DFT results

* wurtzite GaN with Ca on 8.33% of the cation sites and Si on 8.33% of the cation sites, (0001) film at +2% biaxial strain, one quasi-random Ga40Ca4Si4N48 cell: r2SCAN+rVV10 (remark: not checked against measurements) lattice constant a 3.265 Å, lattice constant c 5.147 Å
* layered hexagonal (held flat) AlN with Mg on 8.33% of the cation sites and Ti on 8.33% of the cation sites, stress-free, one quasi-random Al40Mg4Ti4N48 cell: LDA (remark: not checked against measurements) lattice constant a 3.310 Å, lattice constant c 4.128 Å
* VCoB3 in Cmcm, axis convention c < a < b: r²SCAN lattice constant a 2.988 Å, lattice constant b 17.375 Å, lattice constant c 2.965 Å; vs experiment: a = 3.04, b = 17.55, c = 2.98 Å (diffraction, on the paper's own axes)
* layered hexagonal GaN (layers constrained to be planar) with 25% of the cations replaced by Sc atoms that fill adjacent basal planes one after another, Ga36Sc12N48 periodic cell, no epitaxial constraint, relaxed lattice: r2SCAN+rVV10 lattice constant a 3.450 Å, lattice constant c 4.465 Å
* TiSi2-type titanium digermanide, a < b < c: r²SCAN lattice constant a 5.0338 Å, lattice constant b 8.6211 Å, lattice constant c 8.747 Å; vs experiment: a = 8.618, b = 5.037, c = 8.796 Å (powder XRD, on the paper's own axes)
* Al0.75Sc0.25N in the NaCl (B1) structure containing 50% gallium on the metal sites, cell and ions relaxed to zero stress, single Ga24Sc12Al12N48 SQS cell: GGA-PBEsol lattice constant a 4.253 Å
* layered hexagonal (held flat) AlN with Mg on 25% of the cation sites and Ta on 12.5% of the cation sites, clamped to the wurtzite phase's (0001) plane at +1% biaxial strain, one quasi-random Al30Mg12Ta6N48 cell: r2SCAN+rVV10 (remark: not checked against measurements) lattice constant a 3.250 Å, lattice constant c 4.416 Å
* half-Heusler MgNiSb in F-43m: RPBE lattice constant a 6.150 Å; vs experiment: a = 6.045 Å (C1_b)